First-principles data

Crystal  Space group  System  Theory  Result  expt.
Sc2Ru3Co  R-3m  -  DFT-LDA  net magnetic moment μ 0.04 μ_B/atom  -
MnCo2Ge  Fm-3m  -  DFT (PBEsol)  E_f -0.28 eV/atom  formation enthalpy -126.4 kJ/mol (powder, 298 K, high-temperature direct synthesis calorimetry)
USbSe  P4/nmm  -  SevenNet-0 (machine-learned potential)  mean atomic volume 25.1 Å³/atom  volume 25.20 Å³/atom (diffraction)
IrSnPb  P4/nmm  1 + 1 superlattice  AM05  R at 589 nm 62.44 %; refractive index at a wavelength of 589 nm 2.796; imaginary part of the refractive index at 589 nm 3.920; refractive index at a wavelength of 193 nm 1.256; imaginary part of the refractive index at 193 nm 2.239  -